Computed values

| formula | space group | measured | theory | result |
|---|---|---|---|---|
| Pb₄La₂O₇ | No. 2 | - | hybrid DFT (HSE06) | calculated smallest direct band-gap energy Eg,dir 3.49 eV; calculated fundamental gap including spin–orbit effects 3.33 eV; crystal density 7.38 g/cm^3; decomposition energy (negative if stable) -31 meV/atom |
| MgBeGe₂As₄ | No. 82 | - | hybrid DFT (HSE06) | calculated smallest direct band-gap energy Eg,dir 1.51 eV; crystal density 4.48 g/cm^3; decomposition energy (negative if stable) 46 meV/atom |
| Cu₂CdSiTe₂Se₂ | No. 42 | - | r2SCAN+rVV10 | calculated smallest direct band-gap energy Eg,dir 0.56 eV |
| Zr₃TiO₈ | No. 42 | - | DFT (r2SCAN) | calculated smallest direct band-gap energy Eg,dir 3.95 eV |
| Ca₂TaMoO₆ | No. 14 | - | hybrid DFT (HSE06) | calculated smallest direct band-gap energy Eg,dir 2.43 eV; calculated fundamental gap including spin–orbit effects 2.15 eV |
| LaBiO2I2 | P4mm | - | hybrid DFT (HSE06) | calculated smallest direct band-gap energy Eg,dir 2.76 eV |
| KLiTiF6 | P21/c | - | DFT (r2SCAN) | calculated smallest direct band-gap energy Eg,dir 5.49 eV |
| Zn₂Si₂AsP₃ | No. 5 | - | hybrid DFT (HSE06) | calculated smallest direct band-gap energy Eg,dir 1.90 eV |
| LaSBr | No. 61 | density = 4.72 g/cm³ (CeSI type, orthorhombic, X-ray density) | HSE06+D3 | calculated smallest direct band-gap energy Eg,dir 3.54 eV; crystal density 4.92 g/cm^3; decomposition energy (negative if stable) 7 meV/atom |
| AlGeTe | R-3m | - | hybrid DFT (HSE06) | calculated smallest direct band-gap energy Eg,dir 1.30 eV |
| KScGe₂O₆ | No. 15 | - | hybrid DFT (HSE06) | calculated smallest direct band-gap energy Eg,dir 5.69 eV |
| Rb₂AgTaS₄ | No. 70 | - | hybrid DFT (HSE06) | calculated smallest direct band-gap energy Eg,dir 3.50 eV |
| Ag₄HgGe₂S₇ | No. 9 | - | hybrid DFT (HSE06) | calculated smallest direct band-gap energy Eg,dir 1.73 eV |
| Ba₄RuO₆ | No. 167 | - | hybrid DFT (HSE06) | calculated smallest direct band-gap energy Eg,dir 1.89 eV; calculated fundamental gap including spin–orbit effects 1.81 eV |
| huntite-type YGa₃(BO₃)₄ | - | - | hybrid DFT (HSE06) | calculated smallest direct band-gap energy Eg,dir 7.05 eV; calculated fundamental gap including spin–orbit effects 6.77 eV |
| Ag₂HgGeSe₄ | No. 121 | - | hybrid DFT (HSE06) | calculated smallest direct band-gap energy Eg,dir 0.52 eV; calculated fundamental gap including spin–orbit effects 0.43 eV; crystal density 6.24 g/cm^3; decomposition energy (negative if stable) -5 meV/atom |
| Zn₂HfO₄ | No. 12 | - | B3LYP | calculated smallest direct band-gap energy Eg,dir 4.79 eV; calculated fundamental gap including spin–orbit effects 4.78 eV; crystal density 6.70 g/cm^3; decomposition energy (negative if stable) 56 meV/atom |
| EuMoO₄ | No. 88 | - | hybrid DFT (HSE06) | calculated smallest direct band-gap energy Eg,dir 0.89 eV |
| K₃GaF₆ | No. 225 | - | hybrid DFT (HSE06) | calculated smallest direct band-gap energy Eg,dir 8.30 eV; calculated fundamental gap including spin–orbit effects 8.29 eV |
| Ag₂HgO₂ | No. 96 | - | hybrid DFT (HSE06) | calculated smallest direct band-gap energy Eg,dir 1.46 eV; crystal density 8.61 g/cm^3; decomposition energy (negative if stable) 9 meV/atom |
| CaF₂ | No. 62 | CaF2 (Fm-3m): smallest direct gap = 12.1 eV (far-UV reflectance) | hybrid DFT (HSE06) | calculated smallest direct band-gap energy Eg,dir 10.02 eV |
| CaO₃ | No. 41 | - | DFT (r2SCAN) | calculated smallest direct band-gap energy Eg,dir 3.01 eV |
| K₅BiO₅ | No. 5 | - | hybrid DFT (HSE06) | calculated smallest direct band-gap energy Eg,dir 2.73 eV |
| Cu₂GaAlTe₂S₂ | No. 5 | - | hybrid DFT (HSE06) | calculated smallest direct band-gap energy Eg,dir 1.63 eV; crystal density 4.90 g/cm^3; decomposition energy (negative if stable) 105 meV/atom |
| Pb4Hf3TeO13 | R3m | - | hybrid DFT (HSE06) | calculated smallest direct band-gap energy Eg,dir 3.22 eV |
| CaTeO3 | R-3 | - | hybrid DFT (HSE06) | calculated smallest direct band-gap energy Eg,dir 4.67 eV; calculated fundamental gap including spin–orbit effects 4.64 eV |
| Hg₂Cd₂ZnTe₅ | No. 5 | - | hybrid DFT (HSE06) | calculated smallest direct band-gap energy Eg,dir 1.00 eV |
| Mg2Sn3O8 | P63mc | - | hybrid DFT (HSE06) | calculated smallest direct band-gap energy Eg,dir 3.96 eV |
| C₄N₆ | No. 64 | - | DFT (r2SCAN) | calculated smallest direct band-gap energy Eg,dir 1.71 eV |
| YZnPO | No. 166 | - | DFT (r2SCAN) | calculated smallest direct band-gap energy Eg,dir 1.65 eV |
| Mn₅O₈ | No. 12 | - | hybrid DFT (HSE06) | calculated smallest direct band-gap energy Eg,dir 2.31 eV |
| LaGaTe₂ | No. 11 | - | r2SCANh | calculated smallest direct band-gap energy Eg,dir 1.70 eV; calculated fundamental gap including spin–orbit effects 1.58 eV; crystal density 6.45 g/cm^3; decomposition energy (negative if stable) 43 meV/atom |